Within HSE06, monoclinic SrAu2Ga in C2/m (on the lattice of SrCu2Ga) is found to have a D(E) averaged from about 0.2 eV below to about 0.2 eV above E_F of 0.410 states/eV per atom and an avg. Fermi velocity v_F of 8.251 10⁵ m/s.

tetragonal VTl2F4 in I4/mmm was studied in rMS-RPBEl, where its D(E) averaged from about 0.2 eV below to about 0.2 eV above E_F equals 0.226 states/eV per atom, its near-E_F spin polarization equals 83.09 % and its highest spin magnetic moment among all atomic sites equals 2.628 Bohr magnetons.

cubic BaCa3Pd in Pm-3m was studied in HSE06 (remark: doubtful), where its D(E) averaged from about 0.2 eV below to about 0.2 eV above E_F equals 0.633 states/eV per atom.

orthorhombic tungsten in Ibam was studied in r2SCAN, where its D(E) averaged from about 0.2 eV below to about 0.2 eV above E_F equals 0.910 states/eV per atom.

Within r2SCAN, hexagonal Zn2NI in P63/mmc (at 0.5 GPa) is found to have a D(E) averaged from about 0.2 eV below to about 0.2 eV above E_F of 0.101 states/eV per atom.

Within MS-PBEl, Ta5Ru in Cmmm is found to have a D(E) averaged from about 0.2 eV below to about 0.2 eV above E_F of 0.779 states/eV per atom.

Within r2SCAN+rVV10+SOC, TiVGe2Si2 in C2 is found to have a D(E) averaged from about 0.2 eV below to about 0.2 eV above E_F of 0.343 states/eV per atom.

hexagonal NbB4 in P63/mmc was studied in HISS+SOC, where its D(E) averaged from about 0.2 eV below to about 0.2 eV above E_F equals 0.182 states/eV per atom.

tetragonal Sr2TiNbO6 in I4/m was studied in r2SCAN, where its D(E) averaged from about 0.2 eV below to about 0.2 eV above E_F equals 0.220 states/eV per atom.

orthorhombic hafnium monosilicide in Cmcm was studied in rev-vdW-DF2, where its D(E) averaged from about 0.2 eV below to about 0.2 eV above E_F equals 0.259 states/eV per atom and its avg. Fermi velocity v_F equals 5.282 10⁵ m/s.

Within vdW-DF3-opt1, rhombohedral Sn2SiGe2 in R3m (at 8 GPa) is found to have a D(E) averaged from about 0.2 eV below to about 0.2 eV above E_F of 0.119 states/eV per atom.

Within r2SCAN+rVV10, trigonal ZrWN in P31m (on the lattice of TiWN) is found to have a D(E) averaged from about 0.2 eV below to about 0.2 eV above E_F of 0.268 states/eV per atom.

Within LDA, rhombohedral In5PSb4 in R3m (+1.5% biaxial strain in the (0001) plane) is found to have a D(E) averaged from about 0.2 eV below to about 0.2 eV above E_F of 0.064 states/eV per atom.

As measured, unstrained Mn3Ge (Pm-3m) has an ordered moment of 0.87 μB (powder, for Mn, saturation magnetisation per Mn). Within HSEsol, L12 Mn3Ge (-2% biaxial strain in the (001) plane) is found to have a D(E) averaged from about 0.2 eV below to about 0.2 eV above E_F of 0.613 states/eV per atom, a near-E_F spin polarization of -59.18 % and a highest spin magnetic moment among all atomic sites of 4.209 Bohr magnetons.

Within TM, monoclinic Cu3Ni2 in C2/m is found to have a D(E) averaged from about 0.2 eV below to about 0.2 eV above E_F of 0.786 states/eV per atom.

tetragonal Zn5SnSi in P4/mmm (on the lattice of Pd5SnSi) was studied in PBEsol, where its D(E) averaged from about 0.2 eV below to about 0.2 eV above E_F equals 0.320 states/eV per atom.

Within TM, rhombohedral SnGe5C2 in R3m (+1.5% biaxial strain in the (0001) plane, other dimensions held) is found to have a D(E) averaged from about 0.2 eV below to about 0.2 eV above E_F of 0.093 states/eV per atom.

In the lab, LaFeO3 (orthorhombic perovskite, Pnma) shows an ordered moment of 4.6 μB (for Fe). orthorhombic lanthanum ferrite in Imma was studied in AM05, where its D(E) averaged from about 0.2 eV below to about 0.2 eV above E_F equals 0.555 states/eV per atom, its near-E_F spin polarization equals -62.37 % and its highest spin magnetic moment among all atomic sites equals 2.594 Bohr magnetons.

monoclinic Ta5Cr in C2/m (-2% uniaxial strain along [001]) was studied in r2SCAN, where its D(E) averaged from about 0.2 eV below to about 0.2 eV above E_F equals 1.156 states/eV per atom, its energy difference ΔE with respect to the unstrained lattice equals 4.038 meV per atom and its σ_uniaxial (tensile > 0) equals -3.735 GPa.

Within MGGAC, cubic Sc6Sn2C in Fm-3m is found to have a D(E) averaged from about 0.2 eV below to about 0.2 eV above E_F of 1.068 states/eV per atom.

orthorhombic TiRhPdCu in Pmmm (on the lattice of ZrRhPdCu) was studied in rev-vdW-DF2, where its D(E) averaged from about 0.2 eV below to about 0.2 eV above E_F equals 0.333 states/eV per atom and its avg. Fermi velocity v_F equals 2.884 10⁵ m/s.

Within PBEsol, monoclinic TaNb2Mo3Al2 in C2 is found to have a D(E) averaged from about 0.2 eV below to about 0.2 eV above E_F of 0.921 states/eV per atom, a VRH shear modulus G of 98.50 GPa, a Young's modulus E in the Hill approximation of 255.0 GPa, a Poisson's ratio from the Hill-averaged bulk and shear moduli of 0.294, a longitudinal sound speed in the polycrystalline material of 6.046 km/s and a polycrystalline shear wave velocity of 3.265 km/s.

Within r2SCAN-L, rhombohedral Si2GeSn in R3m (+2.4% biaxial strain in the (0001) plane) is found to have a D(E) averaged from about 0.2 eV below to about 0.2 eV above E_F of 0.030 states/eV per atom, an energy difference ΔE with respect to the unstrained lattice of 10.65 meV per atom and a mean in-plane stress (negative in compression) of 3.354 GPa.

Within LDA, orthorhombic TiRh5 in Cmmm (+1% uniaxial strain along [001]) is found to have a D(E) averaged from about 0.2 eV below to about 0.2 eV above E_F of 1.053 states/eV per atom, an energy difference ΔE with respect to the unstrained lattice of 1.223 meV per atom and a σ_uniaxial (tensile > 0) of 2.788 GPa.

Within HSE06, trigonal Mo2Si in P-3m1 is found to have a D(E) averaged from about 0.2 eV below to about 0.2 eV above E_F of 0.507 states/eV per atom and an avg. Fermi velocity v_F of 6.459 10⁵ m/s.

Within r2SCAN, tetragonal Si5C3Ge2 in I-4m2 (-1.6% biaxial strain in the (001) plane) is found to have a D(E) averaged from about 0.2 eV below to about 0.2 eV above E_F of 0.158 states/eV per atom and a mean in-plane stress (negative in compression) of -2.672 GPa.

Within rev-vdW-DF2, Y2Ag3 in I4/mmm (on the lattice of Sc2Ag3) is found to have a D(E) averaged from about 0.2 eV below to about 0.2 eV above E_F of 0.627 states/eV per atom.

Within rSCAN, cubic HgYAuGa in F-43m (on the lattice of MgYAuGa) is found to have a D(E) averaged from about 0.2 eV below to about 0.2 eV above E_F of 0.361 states/eV per atom.

trigonal Si5C in P3m1 (+1.6% biaxial strain in the (0001) plane) was studied in LDA, where its D(E) averaged from about 0.2 eV below to about 0.2 eV above E_F equals 0.118 states/eV per atom, its energy difference ΔE with respect to the unstrained lattice equals 4.681 meV per atom and its mean in-plane stress (negative in compression) equals 2.981 GPa.

orthorhombic MgY2Rh2 in Immm (at 3 GPa) was studied in PBEsol, where its D(E) averaged from about 0.2 eV below to about 0.2 eV above E_F equals 0.529 states/eV per atom.

Within r2SCAN, cubic CrFe4Pd in F-43m is found to have a D(E) averaged from about 0.2 eV below to about 0.2 eV above E_F of 0.678 states/eV per atom, a near-E_F spin polarization of -32.86 % and a highest spin magnetic moment among all atomic sites of 3.474 Bohr magnetons.

BaIrGe2 in R-3m was studied in OFR2, where its D(E) averaged from about 0.2 eV below to about 0.2 eV above E_F equals 0.607 states/eV per atom and its avg. Fermi velocity v_F equals 4.189 10⁵ m/s.